Simulation summary

compound, space group, system, theory, remark, result, experimental value
Al2GaInP4, "Pm, No. 6", "Hg_In, sublattice concentration 1/4", revPBE+D3(BJ), doubtful: it includes the strain energy of another functional's geometry, substitution energy 1.57 eV, -
ordered InTe0.75S0.25, -, nanosheet, HSE06@PBE, -, calculated band gap 2.08 eV, -
GeO8Ti3, "P2/m, No. 10", "neutral V_Ti (site 2 of 2), supercell of 48 atoms", rev-vdW-DF2, -, calculated widest gap near the Fermi level 1.980 eV; calculated gap between filled and empty levels 0.000 eV, -
ordered Si0.5Ge0.5, "C2/c, No. 15", "(001) slab, slab thickness 7.2 Å, H-passivated", DFT-LDA, -, ionization energy 4.46 eV, -
CuPt-type In0.5Ga0.5As, -, "(11-20) slab, film thickness 4.2 Å", GGA-PBEsol, -, ionization energy 5.20 eV, -
O3PdSe, "P21/m, No. 11", "nanosheet, 1-layer", optB88-vdW, doubtful, mean electron effective mass 1.90 m_e, -
Ti3Ta3Al2C4, P3m1, "Ga substituting for Al (next to 6 Al and 6 Ta), 1 in 8", PET-OMat-S (machine-learned potential), -, substitution energy 0.05 eV, -
SnSi5, P3m1, "(11-20) surface, 5.9 Å film, hydrogen-capped", GGA-PBEsol, -, surface energy relative to the bulk and H2 molecules 0.128 J/m², -
TiTaC, Imma, -, PET-OMAD-S (machine-learned potential), -, bulk modulus 178 GPa, -
Bi2O5S, "Aem2, No. 39", -, PBE+D3(BJ), -, formation energy -1.32 eV/atom, -
C5Hf2WZr2, "R-3m, No. 166", "N_C (next to 6 Zr), with 6.67% nitrogen", GGA-PBE, "doubtful: the cells may differ in a second way, such as a distortion that only some of them made, so their differences needn't come from the stated change", density of states within about 0.4 eV of the Fermi level 0.226 states/eV per atom, -
α-Ga2O3, -, "(0001) slab, film thickness 6.7 Å", GGA-PBEsol, -, electron affinity 4.09 eV, Ga2O3 (C2/m): electron affinity = 4 eV
Fe3InO6, "R3, No. 146", "neutral V_Fe (site 2 of 3), supercell of 40 atoms", GGA-PBEsol, -, net spin moment of the cell 22 μB; largest spin moment on one atom 3.754 μB, -
CoFe, "Cmmm, No. 65", "(100) slab, film thickness 8.3 Å", GGA-PBEsol, -, surface energy 2.88 J/m2, -
GaLiS2, "P-3m1, No. 164", -, GGA-PBEsol, -, mean electron effective mass 0.38 m_e, -
MgNiH2, P4/mmm, "neutral Ni vacancy, under +1% of biaxial strain in the (001) plane (on the ordered crystal's own axes), 32-atom cell", GGA-PBEsol, -, density of states within about 0.4 eV of the Fermi level 0.161 states/eV per atom, -
ε-FeSi, P213, "(001) surface, 8.8 Å film", r²SCAN, doubtful, work function 4.60 eV, -
Ga4N3As, P3m1, -, GGA-PBEsol, -, density of states within about 0.4 eV of the Fermi level 0.128 states/eV per atom, -
cubic Cl3CsPb, -, -, r²SCAN, -, volume 36.4 Å³/atom, volume = 35.22 Å³/atom (diffraction)
ScAlSe3, P3m1, "sheet, 1 layer", HSEsol, -, calculated smallest direct gap 1.840 eV, -
Mo2N4TaW, "P3m1, No. 156", "neutral V_Ta, supercell of 32 atoms", GGA-PBEsol, -, density of states within about 0.4 eV of the Fermi level 0.338 states/eV per atom, -
ordered Zn0.75Cd0.25Cl2, "R-3m, No. 166", -, DFT-LDA, -, lowest optical phonon at the zone centre (negative if imaginary) 53.92 cm⁻¹, -
Sb2Se3, "Pnma, No. 62", "Ti_Sb (6-fold site), with 6.25% titanium", PBE+D3(BJ), -, lattice constant a 11.54 Å; lattice constant b 3.991 Å; lattice constant c 11.12 Å; mean distance from the doped site to its 6 nearest neighbours 2.684 Å; change in volume per atom -2.836 %, -
Ge2Si6VW3, "C2/m, No. 12", "(100) slab, film thickness 7.9 Å", GGA-PBEsol, -, mean distance to the nearest neighbour 2.528 Å; distance between the film's outermost nuclei 7.063 Å; shortest distance between two atoms 2.417 Å, -